First-principles data

[MACE-MPA-0 (machine-learned potential)] magnesium zinc mercury selenide (MgZn2HgSe4) (space group Pmm2): frequency of the lowest Γ-point optical mode (negative values denote imaginary frequencies) = 29.48 cm⁻¹
[GLLB-SC] NaCl-type sodium iodide: theoretical energy band gap = 6.71 eV [experiment: band gap 5.9 eV (rock salt, mostly low-temperature values)]
[PBE] SiC (space group P3m1), +1.5% biaxial strain in the (0001) plane, other dimensions held (remark: without LO-TO splitting): ω_max(Γ) = 890 cm⁻¹ [experiment: unstrained SiC (3-layer polytype, F-43m): highest zone-centre phonon 795 cm⁻¹ (Raman)]
[PBEsol] LaRu3SiSb (space group P-6m2), +1.6% uniaxial strain along [1-100]: average transverse strain = -0.462 %
[PBE] TaSbO5 (space group P2/m): lattice parameter a = 6.821 Å, unit-cell parameter b = 3.858 Å, lattice parameter c = 7.801 Å, calculated density = 6.447 g/cm^3, nearest-neighbor distance averaged over all atoms = 1.945 Å, angle between the a and c axes of the conventional cell = 106.2 degrees
[vdW-DF-C09] bromine trifluoride (BrF3) (space group Cmc21), -0.5% equibiaxial strain in (001) (remark: doubtful: it relaxed to a cell whose proportions differ from the given one's by over 8%): electron effective mass = 1.47 m0
[LDA] Al2NAs (space group Pmn21): calculated density = 3.962 g/cm^3, nearest-neighbor distance averaged over all atoms = 2.022 Å, lattice parameter a = 3.435 Å, unit-cell parameter b = 7.379 Å, lattice parameter c = 4.725 Å, mean distance between the nitrogen site and the 4 closest atoms = 1.935 Å
[PBE] rubidium cadmium scandium nitride (RbCdScN2) (space group P-4m2): theoretical energy band gap = 0.37 eV
[PBE] CaPdOS (space group Pmmm), at the lattice parameters of CaCuOS: nearest-neighbor distance averaged over all atoms = 2.261 Å, mean distance between the palladium site and the 4 closest atoms = 2.134 Å
[PBE] AuSbTe2 (space group R3m): formation enthalpy = 0.07 eV atom⁻¹
[rev-vdW-DF2] Al4Se3S (space group P3m1): electron effective mass = 0.49 m0
[GLLB-SC] cubic perovskite barium titanate, at p = 4 GPa: theoretical energy band gap = 3.73 eV [experiment: BaTiO3 (Pm-3m) at ambient pressure: band gap 3.41 eV (thermal gap from high-temperature equilibrium conductivity (above 600 C), conductivity minimum vs PO2)]